Simulation summary

PBE0 gives hexagonal ordered CuIn<sub>0.5</sub>Ga<sub>0.5</sub>O<sub>2</sub> in P-6m2, No. 187 a computed band gap of 2.38 eV.
LDA gives cubic perovskite lead metastannate a computed smallest direct gap of 2.872 eV. When PbSnO3 (Fd-3m) is measured, the band gap is 2.8 eV (powder, UV-vis diffuse reflectance).
LAK gives trigonal AlGa<sub>5</sub>P<sub>6</sub> in P3m1, No. 156 a volume of 21.0 Å³ per atom.
PBE gives monoclinic AlRuLa<sub>2</sub>O<sub>6</sub> in C2/m, No. 12 a net magnetic moment of 0.10 μB per atom.
PET-MAD-S 1.6 (machine-learned potential) gives trigonal ordered Cd<sub>0.5</sub>Zn<sub>0.5</sub>Se<sub>0.5</sub>Te<sub>0.25</sub>S<sub>0.25</sub> in P3m1, No. 156 (constrained to the Hg<sub>2</sub>Zn<sub>2</sub>Se<sub>2</sub>TeS lattice) a lowest optical phonon at the zone centre (negative if imaginary) of 29.53 cm⁻¹.
rev-vdW-DF2 gives rhombohedral Ge<sub>3</sub>Ga<sub>2</sub>Te<sub>6</sub> in R3m, No. 160 a density of states within about 0.4 eV of the Fermi level of 0.321 states/eV per atom.
HSE06 gives tetragonal ordered Ba<sub>0.5</sub>Ca<sub>0.5</sub>TiO<sub>3</sub> in P4/mmm, No. 123 a computed band gap of 3.23 eV.
PBE gives tetragonal InZn<sub>2</sub>Co<sub>9</sub> in I4mm, No. 107 a largest spin moment on one atom of 1.690 μB.
optB86b-vdW predicts that tetragonal ordered MgS<sub>0.4</sub>Se<sub>0.6</sub> in I-4m2, No. 119 has a mean electron effective mass of 0.23 electron masses.
PBEsol gives tetragonal Cr<sub>2</sub>NaO<sub>4</sub> in I4<sub>1</sub>/amd, No. 141 (constrained to the NaMo<sub>2</sub>O<sub>4</sub> lattice) a mean distance to the nearest neighbour of 1.970 Å and a mean distance from the Cr site to its 6 nearest neighbours of 2.016 Å.
PBEsol predicts that rhombohedral AlBiSc<sub>2</sub>O<sub>6</sub> in R3, No. 146 (ε_[0001] = +1%, uniaxial) has a volume of 11.8 Å³ per atom.
PBEsol predicts that orthorhombic Hf<sub>4</sub>CN<sub>3</sub> in Cmmm, No. 65 (ε_[100] = -3%, uniaxial) has a longest distance from Hf to its first shell of neighbours of 2.285 Å and a mean transverse strain of 0.736 %.